When the (110) surface plane of YAl (space group Pm-3m) is calculated with r2SCAN+rVV10, the work function is 3.44 eV.
We ran hybrid DFT (HSE06) on La<sub>3</sub>CuTiS<sub>7</sub> (space group P6<sub>3</sub>) and found that its calculated least direct gap is 2.64 eV.
When double perovskite Cs<sub>2</sub>NaHoCl<sub>6</sub> is calculated with hybrid DFT (HSE06) (remark: 4f levels left out), the calculated least direct gap is 6.64 eV.
We ran r2SCAN+rVV10 on Cd(NH<sub>3</sub>)<sub>2</sub>Br<sub>2</sub> (space group Cmcm) and found that its volume is 13.3 Å³/atom.
When Cd<sub>2</sub>P<sub>2</sub>O<sub>7</sub> (space group P4<sub>1</sub>2<sub>1</sub>2) is calculated with DFT (r2SCAN), the formation energy is -2.09 eV/atom.
When Ba2CrO4 (space group Pnma) is calculated with r2SCAN+U, the formation energy is -2.77 eV/atom.
When α-Li<sub>3</sub>BN<sub>2</sub> is calculated with r2SCAN+rVV10, the volume is 9.2 Å³/atom. As measured, it has a volume of 9.45 Å³/atom (diffraction).
We ran DFT (PBEsol) on CaMgSi (space group Pnma) and found that its volume is 22.3 Å³/atom. Measurements on it find a volume of 22.68 Å³/atom (100 K, diffraction).
When Cu3Au-type Pt<sub>3</sub>Sn is calculated with r2SCAN+rVV10, the volume is 16.1 Å³/atom. Experiment gives Pt3Sn (Pm-3m) a volume of 16.00 Å³/atom (diffraction).
When Th<sub>2</sub>N<sub>2</sub>Se (space group P-3m1) is calculated with DFT (r2SCAN), the shear modulus is 63 GPa and the Young's modulus is 162 GPa.
When Pd on Ru(0001) at 90 °C is calculated with RPBE energies in a Boltzmann average over cells with 0 to 3 CO, the CO coverage is 0.25 ML.
We ran DFT (r2SCAN) on Ag<sub>2</sub>BiTaO<sub>6</sub> (space group R3) and found that its volume is 14.2 Å³/atom.